With BLYP, we obtain for Mo3Sb7 (space group Im-3m) a lattice parameter a of 9.881 Å. Measurements on it find a = 9.568 Å (polycrystal, diffraction).

Calculations on cervantite (O₂Sb) with DFT-PBE yield a formation enthalpy of -1.3 eV atom⁻¹. In experiments on it, the formation enthalpy is -908 kJ/mol for Sb2O4 (orthorhombic).

Calculations on LiNb₃O₈ (space group P2₁/c) with PBE+D3 (remark: of the electrons alone, at long wavelengths) yield an index of refraction of 2.37 and a linear birefringence of 0.112.

With optB86b-vdW, we obtain for lanthanum orthoferrite (FeLaO₃) a spin moment of iron of 2.49 μ_B. In experiments on FeLaO3 (Pnma), the ordered moment is 4 μB (for Fe, 290 K, neutron powder diffraction).

Calculations on BaMn₂P₂ (space group I4/mmm) with DFT (LDA) yield a lattice parameter a of 3.737 Å and a lattice parameter c of 12.357 Å. When it is measured, a = 4.038, c = 13.065 Å (ThCr2Si2-type tetragonal, 300 K, powder XRD).

Calculations on L21 Ni₂SnZr with HSEsol yield a lattice parameter a of 6.198 Å. Experimentally, Ni2SnZr (Fm-3m) has a = 6.27 Å (MnCu2Al type (Heusler), X-ray powder diffraction).

With vdW-DF2, we obtain for ClLiO₄ (space group Pnma) a formation enthalpy of -0.5 eV atom⁻¹. Measurements on it find a formation enthalpy of -91 kcal/mol (298 K).

Calculations on cubic MnO₄V₂ with LAK yield a formation enthalpy of -2.6 eV atom⁻¹.

With DFT (r2SCAN), we obtain for Ru2MnGe (space group Fm-3m) an atomisation energy per atom of 5.27 eV atom⁻¹.

Calculations on As₂K₃S₈Sm (space group C2/c) (geometry optimized at the r²SCAN+rVV10 level) with G0W0 and the Bethe-Salpeter equation, for the lowest exciton, which may be dark or indirect (remark: estimated for the indirect exciton, with the direct one at 3.01 eV; 4f levels left out) yield a calculated optical bandgap of 2.86 eV. In the lab, As2K3S8Sm (C2/c) shows a band gap of 2.2 eV (UV/vis/NIR spectroscopy).

With revPBE+D3, we obtain for Bi₂MnTe₄ (space group R3̄m) (remark: D3 may have made this false) a lattice parameter a of 4.247 Å and a lattice parameter c of 39.901 Å. In experiments on it, a = 4.309, c = 40.679 Å (10 K, neutron powder diffraction).

With optB86b-vdW, we obtain for sodalite-type Al₆Ca₄O₁₆W (space group I4̄3m) a lattice parameter a of 9.386 Å. As measured, it has a = 9.29 Å (diffraction).